First-principles data

Compound	Symmetry	Case	Theory	Remark	Result	lab value
PtNi2Si6	I4/mmm	-	MACE-MPA-0 (machine-learned potential)	without LO-TO splitting	top zone-centre optical mode 320 cm^-1	-
AgCuIn2S4	C2, No. 5	-	r²SCAN	-	ΔE relative to the I-42m configuration -0.011 meV/atom	-
SrAgSn	P-62m	-	vdW-DF2	-	formation enthalpy -0.46 eV atom⁻¹	-
Mg6Te5Se	C2/m, No. 12	-	r²SCAN+SOC	-	formation enthalpy -1.04 eV atom⁻¹	-
FeCo2Ni2	R3m, No. 160	(0001) in-plane biaxial strain of +0.75%	MACE-MPA-0 (machine-learned potential)	-	volume 11.3 Å³/atom	-
POCl3	Pmn21, No. 31	-	HSE06+D3	-	lattice parameter a 9.671 Å; b-axis length 5.906 Å; density ρ 1.702 g/cm^3; average distance from each atom to its closest neighbor 1.770 Å; distance from phosphorus to the closest atom in its first coordination shell 1.453 Å; distance from P to its farthest first-shell neighbor 1.453 Å	-
K3MnO4	I-42m, No. 121	-	HSE	-	lattice parameter a 6.528 Å; c-axis lattice parameter 7.015 Å; density ρ 2.624 g/cm^3; average distance from each atom to its closest neighbor 2.069 Å	a = 5.9, c = 8.01 Å (β, powder, X-ray diffraction); K3MnO4 (phase not stated): density 2.78 g/cm³
Pt7Pd2	P-62m, No. 189	-	MGGAC	-	computed energy band gap 0.00 eV	-
CaInSn	P63/mmc, No. 194	at p = 1 GPa	GGA-PBEsol	-	volume 25.6 Å³/atom	-
Zr6CN4O	C2, No. 5	(001) in-plane biaxial strain of +1.5%	HSE	-	volume 12.3 Å³/atom	-
mixed-valence perovskite CsAuBr3	-	(001) in-plane biaxial strain of -2.4%	MACE-MPA-0+D3(BJ) (machine-learned potential)	-	volume 33.1 Å³/atom	-
Cu6In2BiSb	P-6m2	-	OFR2	-	reflectance at 589 nm 72.46 %; n(589 nm) 1.992; k (589 nm) 4.470; n(193 nm) 0.768; k (193 nm) 2.013	-
Zr4InBi	Cmmm, No. 65	-	revTPSS	doubtful: it includes the strain energy of another functional's geometry	formation enthalpy -0.33 eV atom⁻¹	-
Ti5Co	P4/mmm, No. 123	-	GGA-PBEsol	-	density ρ 5.416 g/cm^3; average distance from each atom to its closest neighbor 2.679 Å; lattice parameter a 2.932 Å; c-axis lattice parameter 10.64 Å; avg. NN distance at the Co site (8 neighbors) 2.544 Å	-
RbIF	I4/mmm, No. 139	at the lattice parameters of CsIF	r²SCAN	-	incompressibility 10 GPa	-
YAgTe2	P-3m1, No. 164	-	r²SCAN	-	incompressibility 51 GPa	-
Zr2TeSe	P-6m2, No. 187	-	r²SCAN	-	lattice parameter a 3.640 Å; c-axis lattice parameter 7.667 Å; density ρ 7.343 g/cm^3; average distance from each atom to its closest neighbor 2.806 Å	-
ScPtAuCu	Pmmm	-	r²SCAN	-	near-Fermi-level density of states (DOS, window half-width ≈ 0.2 eV) 0.656 states/eV per atom; Fermi-surface average of vF 3.995 10⁵ m/s	-
Heusler TiCo2Al	Fm-3m	+3% uniaxial strain along [001]	WC	-	near-Fermi-level density of states (DOS, window half-width ≈ 0.2 eV) 0.546 states/eV per atom; Fermi-surface average of vF 2.672 10⁵ m/s; spin polarization around the Fermi energy 50.78 %; largest single-site spin moment (m_max) 0.559 μ_B	unstrained TiCo2Al (Fm-3m): ordered moment 0.35 μB (for Co)
YVOSe2	C2/m, No. 12	non-spin-polarized	GGA-PBEsol	-	near-Fermi-level density of states (DOS, window half-width ≈ 0.2 eV) 1.292 states/eV per atom; relative energy vs. FM start 396.7 meV per V atom	-
Sn4SSe3	P4/mmm, No. 123	-	r²SCAN	doubtful: it includes the strain energy of another functional's geometry	formation enthalpy -0.41 eV atom⁻¹	-
Ti4Mo3	Cm, No. 8	(010) in-plane biaxial strain of +1%	EAM (force field)	-	volume 16.8 Å³/atom	-
WMoPd4	P4/mmm	+3% shear strain between [001] and [110]	r²SCAN	-	near-Fermi-level density of states (DOS, window half-width ≈ 0.2 eV) 0.718 states/eV per atom; strain energy 4.762 meV/atom; σ_shear 3.380 GPa	-
Ni2Au3CuSn6	P-31c, No. 163	-	r²SCAN	-	density ρ 10.34 g/cm^3; average distance from each atom to its closest neighbor 2.629 Å; lattice parameter a 7.190 Å; c-axis lattice parameter 10.65 Å	-